Simulation summary

C15 ZrFe2 [Fd-3m]
functional: BLYP
lattice constant a: 7.112 Å
expt.: a = 7.074 Å

Ba3Tb2P4S16 [Pbcn]
functional: DFT-PBE
lattice constant a: 19.419 Å
lattice constant b: 10.439 Å
lattice constant c: 12.803 Å
expt.: a = 19.113, b = 10.261, c = 12.616 Å (293 K, diffraction, on the paper's own axes)